Computed values

Ga2 S1 Te1 (space group P6_3mc, #186), P = 3 GPa
functional: r²SCAN+D3(BJ)
V/N: 23.9 Å³/atom

Cd1 S1 Se3 Te2 Zn5 (space group Cm, #8)
functional: HSE06 hybrid DFT
formation energy: -0.75 eV per atom

As4 Hg1 Mg1 Si2 (space group I-4, #82)
functional: r²SCAN+D3(BJ)
formation energy: -0.23 eV per atom

Al1 As6 Ga2 In3 (space group Pmm2, #25)
functional: r²SCAN+D3(BJ)-ATM
CBM effective mass: 0.05 m₀

Ba2 C1 P2 Sc2 (space group I4/mmm, #139)
functional: r2SCAN meta-GGA
minimum optical phonon frequency ω_min at the Γ point (imaginary modes negative): 75.08 cm^-1

As1 C2 In1 V4 (space group P-6m2, #187)
functional: PET-OMAD-S (machine-learned potential)
Voigt–Reuss–Hill shear modulus: 100.9 GPa
polycrystalline Young's modulus (Hill): 252.5 GPa
elastic tensor component C11: 285.4 GPa
elastic tensor component C12: 93.16 GPa
elastic tensor component C13: 121.8 GPa
elastic tensor component C33: 275.2 GPa

HfZr2Se6 (space group P-31m)
functional: DD-r²SCANH+SOC
calculated bandgap energy: 0.97 eV

CuRh2Al (space group Fm-3m)
functional: DFT-LDA
average DOS within approximately ±0.2 eV of the Fermi level: 0.961 states/eV per atom
Fermi velocity averaged over the Fermi surface: 3.523 10⁵ m/s

Al5N4Sb (space group R3m)
functional: r2SCAN meta-GGA
remark: without LO-TO splitting
maximum zone-center phonon frequency (no LO-TO splitting): 842 cm^-1

Ge6SiC (space group R3m), -1% uniaxial strain along [0001]
functional: r²SCAN+rVV10
V/N: 19.4 Å³/atom

Ge1 Ru2 (space group Fm-3m, #225)
functional: DFT-LDA
V/N: 15.0 Å³/atom

Ba1 Br5 Sb1 Sr3 (space group Imm2, #44)
functional: PET-OMat-S+D3(BJ) (machine-learned potential)
formation energy: -2.11 eV per atom

S2 Se4 Zr3 (space group P-3m1, #164), biaxially strained by +1% in the (0001) plane
functional: DFT-LDA
V/N: 23.3 Å³/atom

TiCrSe2 (space group P-31m)
functional: r2SCAN meta-GGA
remark: doubtful
V/N: 18.7 Å³/atom

Bi4 Br3 Cl1 Se4 (space group Cm, #8)
functional: PET-MAD-S 1.6+D3(BJ) (machine-learned potential)
formation energy: -0.75 eV per atom

GeSbSe3 (space group R-3)
functional: HSE06+D3(BJ)
formation energy: -0.27 eV per atom

ZrAuHg4 (space group P6/mmm)
functional: HSE06 hybrid DFT
V/N: 21.0 Å³/atom

C2 P4 Si1 (space group Pn-3m, #224)
functional: DFT-LDA
average DOS within approximately ±0.4 eV of the Fermi level: 0.593 states/eV per atom

In2Al3As4P (space group R3m)
functional: DFT (PBEsol)
polycrystalline transverse sound velocity: 2.807 km s⁻¹
Debye temperature from elastic wave velocities: 321.3 K

fcc Cu, uniaxial strain ∥ [001]: -2%
functional: r²SCAN+D3(BJ)-ATM
V/N: 11.3 Å³/atom
experimental value: unstrained Cu (Fm-3m): volume 11.81 Å³/atom (diffraction)

Mo2 Ti3 (space group R-3m, #166)
functional: HSE06 hybrid DFT
elastic tensor component C33: 283.9 GPa
elastic tensor component C44: 70.65 GPa
Voigt-Reuss-Hill Poisson ratio ν_VRH: 0.321
longitudinal acoustic velocity (polycrystalline average): 6.096 km s⁻¹
polycrystalline transverse sound velocity: 3.128 km s⁻¹
Debye temperature from elastic wave velocities: 412.5 K
experimental value: Ti0.6Mo0.4 (alloy, bcc (β), Im-3m): Debye temperature 365 K (calorimetric, low-temperature specific heat)

C1 Cr1 N2 Nb2 (space group Immm, #71), biaxially strained by -3% in the (010) plane
functional: DFT (PBEsol)
calculated bandgap energy: 0.00 eV

A15 V3Ga, applied [110]–[001] shear of +1.8%
functional: PET-MAD-S 1.6 (machine-learned potential)
minimum optical phonon frequency ω_min at the Γ point (imaginary modes negative): 100.8 cm^-1

La2Ni2SiAs (space group P-6m2)
functional: r2SCAN meta-GGA
formation energy: -0.96 eV per atom

CdAlSbSe (space group R3m), -3% biaxial strain in the (0001) plane, other dimensions held
functional: DFT (PBEsol)
minimum optical phonon frequency ω_min at the Γ point (imaginary modes negative): 35.57 cm^-1

MgGa2S4 (space group P-42m)
functional: PBEsol+D3(BJ)-ATM
remark: doubtful
harmonic mean of the directional hole effective masses: 0.973 m₀

Cl6 In1 Na2 Rh1 (space group R3, #146), in the unit cell of Na2LiRhCl6
functional: r2SCAN meta-GGA
minimum optical phonon frequency ω_min at the Γ point (imaginary modes negative): 74.39 cm^-1

Mg1 Rh5 (space group P-62m, #189), in the unit cell of MgCu5
functional: r2SCAN meta-GGA
phonon-limited in-plane resistivity ρab at 300 K: 21.12 uOhm cm
phonon contribution to the c-axis resistivity at 300 K: 13.73 uOhm cm
electron-phonon interaction constant lambda: 0.194
mean free path of electrons at 300 K: 8.502 nm

As4 Ga2 P1 Sb3 (space group Imm2, #44)
functional: optPBE-vdW
average DOS within approximately ±0.2 eV of the Fermi level: 0.335 states/eV per atom

LaMn2AlGaC (space group P4mm)
functional: PBEsol+SOC
average DOS within approximately ±0.4 eV of the Fermi level: 0.748 states/eV per atom
max. atomic spin moment ms: 1.201 Bohr magnetons
maximum on-site orbital magnetic moment (absolute value): 0.015 Bohr magnetons

Br1 Mg2 N1 (space group R3m, #160)
functional: GW (G0W0@r²SCAN)
calculated Eg (direct): 3.413 eV

K2 Nb1 O6 Sn1 (space group Fm-3m, #225)
functional: DFT (PBEsol)
average DOS within approximately ±0.2 eV of the Fermi level: 0.504 states/eV per atom
Voigt–Reuss–Hill shear modulus: 88.71 GPa
polycrystalline Young's modulus (Hill): 223.8 GPa
elastic tensor component C11: 323.7 GPa
elastic tensor component C12: 72.99 GPa
elastic tensor component C44: 70.17 GPa